DFT results

Within AM05, BaAs3 (C2/m) (uniaxial [001] strain of +2%) is found to have a volume of 27.9 Å³ per atom.
GaBi3Se2Te4 (Imm2) was studied in PET-MAD-S 1.6 (machine-learned potential), where its lowest optical phonon at the zone centre (negative if imaginary) equals -58.58 cm⁻¹.
Ga4NP2As (P3m1) was studied in optPBE-vdW, where its calculated band gap equals 0.00 eV.
magnesium tetraboride (Pnma) (-1.2% (100) biaxial strain) was studied in HSE06, where its electron effective mass equals 0.44 electron masses.
CoIn3Sb3 (Fmm2) was studied in PBEsol, where its formation energy equals 0.16 eV per atom.
Within LDA, VPt2S6 (P-3m1) (remark: doubtful: it includes the strain energy of another functional's geometry) is found to have a formation energy of -0.64 eV per atom.
Within SOGGA, Ca3SiO (Imma) (+1% uniaxial strain along [010]) is found to have a volume of 20.4 Å³ per atom. Experiment gives unstrained Ca3SiO (Pnma) a volume of 20.98 Å³/atom (diffraction).
Within HSE06, ZnSb2SeSCl2 (Cm) (remark: doubtful: it includes the strain energy of another functional's geometry) is found to have a formation energy of -0.52 eV per atom.
La2HfRh4Sn3 (P-4m2) was studied in BEEF-vdW, where its formation energy equals -0.75 eV per atom.
Ir5Ge (C2/m) was studied in PBEsol, where its density equals 20.24 g/cm³, its mean distance to the nearest neighbour equals 2.702 Å, its lattice constant a equals 4.714 Å, its lattice constant b equals 8.173 Å, its lattice constant c equals 4.678 Å and its β of the conventional cell equals 109.7 °.
orthorhombic dichromium boride (uniaxial ε_[100] = +4.5%, ε_⊥ = 0) was studied in HSE06, where its density of states within about 0.4 eV of the Fermi level equals 0.490 states/eV per atom, its energy relative to the unstrained cell equals 31.70 meV/atom and its uniaxial stress, positive in tension equals 23.49 GPa.
Within PBEsol, Ag8Li (P-3m1) is found to have a volume of 16.5 Å³ per atom.
CdIn4P4Se (R3m) was studied in PET-MAD-S 1.6 (machine-learned potential), where its elastic constant C44 equals 22.11 GPa, its Poisson's ratio (Hill average) equals 0.311, its longitudinal speed of sound in a polycrystal equals 4.437 km/s, its transverse speed of sound in a polycrystal equals 2.322 km/s and its elastic Debye temperature equals 260.2 K.
Within PET-OMat-S (machine-learned potential), MgCoPd2B (P4/mmm) is found to have a volume of 13.5 Å³ per atom.
HfZrZn2Ga4 (I4/mmm) (+1% (110) biaxial strain, out-of-plane dimension fixed) was studied in PBEsol, where its density of states within about 0.2 eV of the Fermi level equals 0.268 states/eV per atom, its energy relative to the unstrained cell equals 2.687 meV/atom and its mean in-plane stress, positive in tension equals 2.727 GPa.
Within PET-OMAD-S (machine-learned potential), Zr4TiMg5 (P4/mmm) (+2% (001) biaxial strain, out-of-plane dimension fixed) is found to have an energy relative to the unstrained cell of 6.932 meV/atom and a mean in-plane stress, positive in tension of 2.581 GPa.
Within PBEsol, TaW2Cu (Fm-3m) is found to have a density of states within about 0.2 eV of the Fermi level of 0.876 states/eV per atom.
Ti5VC2 (Pm) was studied in PET-OMat-S (machine-learned potential) (remark: without LO-TO splitting), where its highest zone-center phonon equals 681 cm⁻¹.
Within TASK, Co12Cu3Pd (P-6m2) is found to have a density of states within about 0.4 eV of the Fermi level of 0.755 states/eV per atom, a spin polarisation near the Fermi level of -68.88 % and a largest spin moment on one atom of 1.877 μB.
Within HSE06+D3, Sn4H6Cl10Ge4 (P-1) is found to have an electron effective mass of 1.09 electron masses.
Within SCAN, Ruddlesden-Popper strontium orthotitanate (+3% [110]/[001] shear strain) (remark: doubtful) is found to have a hole mass (harmonic mean over directions) of 1.509 m_e.
Within r2SCAN, V2TiSi2C5 (P3m1) (+1% (0001) biaxial strain, out-of-plane dimension fixed) (remark: doubtful: the average over energy may be far from the value at the Fermi level itself, and can even change the other way) is found to have a density of states within about 0.2 eV of the Fermi level of 0.417 states/eV per atom.
lithium arsenate (P-43n) was studied in PBE0-1/3, where its onset of strong absorption (10 per μm) equals 8.396 eV, its reflectance at 589 nm equals 5.334 %, its refractive index at 589 nm equals 1.601, its extinction coefficient at 589 nm equals 0.000, its refractive index at 193 nm equals 1.742 and its extinction coefficient at 193 nm equals 0.000.
Within HSEsol, WPd2Ag (P4/mmm) (at 16 GPa) is found to have a volume of 14.4 Å³ per atom.
TiVO3 (Pm-3m) was studied in PBEsol (remark: not the ground state), where its density of states within about 0.2 eV of the Fermi level equals 0.772 states/eV per atom, its spin polarisation near the Fermi level equals 99.29 % and its largest spin moment on one atom equals 2.713 μB.
Hf2Pt3SSe9 (Cm) was studied in LDA, where its calculated band gap equals 0.43 eV.
C15 NbCr2 (Fd-3m) (uniaxial [110] strain of -1%) was studied in PBEsol+DMFT, where its largest lasting moment of a d shell in the paramagnet equals 0.240 μB, its largest instantaneous moment of a d shell equals 2.003 μB and its mass enhancement of the quasiparticles equals 1.258.
Within PET-MAD-S 1.6 (machine-learned potential), Cd5MgSSe5 (P3m1) (remark: without LO-TO splitting) is found to have a highest zone-center phonon of 319 cm⁻¹.
Within HSE06, InAl5As4P2 (P3m1) (external pressure of 4 GPa) is found to have an onset of strong absorption (10 per μm) of 3.666 eV, a reflectance at 589 nm of 24.41 %, a refractive index at 589 nm of 2.953, an extinction coefficient at 589 nm of 0.000, a refractive index at 193 nm of 2.117 and an extinction coefficient at 193 nm of 2.978.
Within PBEsol, V6OsCo (Pm-3) is found to have a formation energy of -0.26 eV per atom.
LuCuO3 (Pm-3m) (lattice fixed to that of LaCuO3) was studied in TPSS, where its density of states within about 0.2 eV of the Fermi level equals 0.220 states/eV per atom.
Within MN15-L, HfPtS3Te (P3m1) (uniaxial [0001] strain of +1.5%) is found to have an onset of strong absorption (10 per μm) of 1.513 eV, a reflectance at 589 nm of 36.44 %, a refractive index at 589 nm of 3.412, an extinction coefficient at 589 nm of 1.417, a refractive index at 193 nm of 2.350 and an extinction coefficient at 193 nm of 1.716.